Compound & Space group & System & Theory & Remark & Result & measured \\
\hline
CsSb$_{4}$Th$_{3}$ & R$\bar{3}$m & - & r2SCAN & - & net moment 0.00 μB/atom & - \\
AgLi$_{2}$Na & P4/mmm & (0 0 1) slab & RPBE & - & barrier to splitting gaseous NH3 in RPBE 0.83 eV; barrier to splitting adsorbed NH3 in RPBE 1.32 eV; transition-state energy for splitting NH3 in RPBE 0.83 eV; adsorption energy of whole NH3 in RPBE -0.50 eV; energy of NH3's fragments side by side in RPBE -0.60 eV & - \\
N$_{2}$NbY & Cm & (1 1 $\bar{1}$) slab & PBE & - & surface energy 1.71 J/m2 & - \\
V2CN & R-3m & - & r2SCAN+rVV10 & - & largest atomic moment 0.39 μB; magnetisation 0.00 T; size of the spin polarisation at Fermi level 0.0 %; lead of parallel spins over the best other order -3 meV per magnetic atom & - \\
ThO & Fm-3m & (100) surface & PBE & - & surface energy 1.13 J/m2 & - \\
GeO2, doped with 10^15 cm⁻³ Al, grown at 1300 °C with anion share 1 and 10^0 bar of hydrogen, annealed at 1300 °C & - & - & HSE (33% exact exchange) with charged-cell correction & hydrogen from H2 or its compound with the anion, whichever gives it the lower chemical potential & acceptor level 0.692 eV & - \\
C$_{2}$LaRu$_{2}$ & Fddd & (1 1 1) slab & r2SCAN & - & adsorption energy of O by the try's functional -0.87 eV & - \\
clinopyroxene CaZnGe2O6 & C2/c & - & DD-RSH-CAM with spin-orbit coupling & - & computed band gap 6.34 eV & - \\
Cl$_{12}$Fe$_{12}$HgO$_{13}$ & Pm & - & r2SCAN+U & - & net moment 0.00 μB/atom & - \\
Ni$_{4}$SrY & F$\bar{4}$3m & (1 0 0) slab & r2SCAN & - & work function 2.92 eV & - \\
ThS2 & Fm-3m & - & r2SCAN+rVV10 & - & volume 24.6 Å³/atom & ThS2 (Pnma): volume = 22.29 Å³/atom (diffraction) \\
Cl$_{2}$CuRb & I4/mcm & - & r2SCAN+rVV10 & - & density 3.32 g/cm³; cohesive energy 3.35 eV/atom & - \\
FO$_{2}$Pa & P$\bar{3}$m1 & (10$\bar{1}$0) slab & PBE & - & surface energy 0.53 J/m2 & - \\
Ni$_{2}$P$_{3}$W & P$\bar{6}$m2 & (10$\bar{1}$3) slab & RPBE & - & adsorption energy of C by RPBE 1.88 eV; adsorption energy of O by RPBE -0.65 eV; adsorption energy of C less that of O by RPBE 2.54 eV & - \\
GdMn2Ge2 & I4/mmm & - & r2SCAN & - & energy of formation -0.58 eV/atom & - \\
ZnTe, doped with 10^17.5 cm⁻³ Li, grown at 450 °C with anion share 1 & - & - & VASP (PBEsol) & - & log10 of the holes per cm³ 17.87; acceptor level 0.0447 eV; log10 of the solubility per cm³ 19.87; supersaturation -0.590 eV & - \\
AsRhTh & Pnma & (1 0 1) slab & RPBE & - & adsorption energy of N by RPBE -0.87 eV & - \\
layered LiO$_{2}$Rh & - & - & r2SCAN & - & computed band gap 1.85 eV & - \\
AgLuTe$_{2}$ & P2/m & - & r2SCAN+rVV10 & - & net moment 0.00 μB/atom & - \\
Hf$_{2}$Te$_{4}$Tl & C2/m & - & r2SCAN+rVV10 & - & density 7.60 g/cm³; energy above competing phases 20 meV/atom; cohesive energy 4.50 eV/atom; states at Fermi level 0.35 per eV per atom & - \\
Er3Cu4Si4 & Immm & (121) surface & RPBE & - & adsorption energy of C by RPBE 2.49 eV & - \\
sodium hexafluoroantimonate & Fm$\bar{3}$m & - & r2SCAN & - & depth of the self-trapped hole's level 4.31 eV; hole self-trapping energy 1.56 eV & - \\
EuNi2Sb2 & I4/mmm & - & r2SCAN & - & energy of formation -0.59 eV/atom & - \\
Li3HoCl6 & P321 & (10-10) surface & the study of adsorption in HSE06 (starting from r2SCAN+rVV10's structures) & - & adsorption energy of CO by HSE06 -0.43 eV & - \\